First-principles data

According to r2SCAN+rVV10, KVMoO₆ (space group Cm, #8) has an atomic volume of 14.3 Å^3/atom. At the r2SCAN+rVV10 level, BiScSe₂ (space group R3̄m, #166) shows an atomic volume of 27.2 Å^3/atom. According to r²SCAN, Ni₃BeSi₄ (space group R3̄m, #166) has an atomic volume of 11.8 Å^3/atom. According to r2SCAN+rVV10, spinel magnesium thioaluminate has an atomic volume of 18.7 Å^3/atom. Experiment gives MgAl2S4 (Pnma) a volume of 19.10 Å³/atom (diffraction). According to r²SCAN, CsPtIrTe₃ (space group C2/m, #12) has an atomic volume of 31.4 Å^3/atom. According to vdW-DF-cx, Y₂GeTe₇ (space group Cmm2, #35) has an atomic volume of 29.1 Å^3/atom. According to r²SCAN, CaHgTi₂O₆ (space group P4₂/nmc, #137) has an atomic volume of 11.3 Å^3/atom. At the HSE level, zircon lutetium orthovanadate shows an atomic volume of 12.8 Å^3/atom. Experiment gives it a volume of 12.80 Å³/atom (298 K, diffraction). According to r2SCAN+rVV10, AuCl (gold(I) chloride) (space group F4̄3m, #216) has an atomic volume of 25.7 Å^3/atom. According to r²SCAN, LiAu2Ge (space group Fm-3m) has an atomic volume of 16.4 Å^3/atom. At the r²SCAN level, Pa₃Tc₂RuSn₃ (space group P6̄2m, #189) shows an atomic volume of 21.0 Å^3/atom. At the r2SCAN+rVV10 level, Tl₂SrTiS₄ (space group P2₁2₁2, #18) shows an atomic volume of 26.6 Å^3/atom. At the HSE level, In₂HfO₅ (space group Pnma, #62) shows an atomic volume of 12.8 Å^3/atom. At the r2SCAN+rVV10 level, DyHS (space group P6̄m2, #187) shows an atomic volume of 14.8 Å^3/atom. At the r²SCAN level, PtO2 (space group Pnma) shows an atomic volume of 11.6 Å^3/atom. According to r2SCAN+D4, CuTe (space group P4/nmm) has an atomic volume of 22.8 Å^3/atom. Measurements on CuTe (Pmmn) find a volume of 21.37 Å³/atom (diffraction).